Computed values

We ran v2-sregTM on AgLaSbF (P4/nmm) and found that its DOS within ~0.2 eV of E<sub>F</sub> is 0.033 states/eV per atom.
We ran r2SCAN+SOC on CaSn2S3 (P-3m1) and found that its formation enthalpy is -1.06 eV/atom.
We ran r2SCAN+D3(BJ) on Ga<sub>2</sub>MgSiO<sub>6</sub> (P-6m2) and found that its D<sub>calc</sub> is 4.835 g/cc, its average distance from each atom to its closest neighbor is 1.812 Å, its unit-cell edge length a is 3.150 Å, its c-axis lattice parameter is 11.50 Å and its ⟨d⟩ from the Mg site to its 3 NNs is 1.819 Å.
When Cd<sub>3</sub>Au<sub>4</sub>Nb<sub>2</sub> (P-3m1) is calculated with r2SCAN meta-GGA, the bulk modulus B<sub>0</sub> is 132 GPa.
We ran HSE06 hybrid DFT on Al<sub>6</sub>Si<sub>5</sub> (R-3c) (constrained to the Al<sub>6</sub>Ge<sub>5</sub> lattice) and found that its theoretical lowest direct band-gap energy E<sub>dir</sub> is 1.183 eV.
When VNbSe2Te2 (P-6m2) is calculated with rev-vdW-DF2, the DOS within ~0.2 eV of E<sub>F</sub> is 0.758 states/eV per atom, the spin polarization around the Fermi energy is 4.41 % and the max. atomic spin moment m<sub>s</sub> is 0.849 μB.
When InRu<sub>4</sub>Nb<sub>3</sub> (R-3m) is calculated with DFT-LDA, the theoretical band gap is 0.00 eV.
Experiment gives Sr2YTaO6 (P21/c) at ambient pressure an optical gap of 4.7 eV (at room temperature, from the onset of optical absorption). We ran DFT (PBEsol) on Sr<sub>2</sub>YTaO<sub>6</sub> (strontium yttrium tantalate) (P2<sub>1</sub>/c) (under an applied pressure of 8 GPa) and found that its theoretical band gap is 3.98 eV.